Simulation summary

formula & symmetry & system & method & result & experiment \\
\hline
Ca6Zn2O & P21/c & - & r²SCAN & density ρ 2.61 g/cm3; signed distance to the hull of all other phases (positive above) 64 meV/atom; atomisation energy per atom 2.80 eV/atom; electronic DOS g(E_F) 0.67 per eV per atom & - \\
barium tin sulfide (Ba2Sn3S8) & C2/m & (201) face & r²SCAN & surface energy per unit area 0.35 J/m² & - \\
HfTi2Ge & Cmcm & (010) surface & the study of adsorption in BEEF-vdW (on RPBE's structures) & BEEF-vdW ensemble uncertainty in the H adsorption energy 0.15 eV & - \\
rock salt NiO & - & - & r2SCAN+U & atomic volume 9.2 Å³/atom & volume 9.08 Å³/atom (diffraction) \\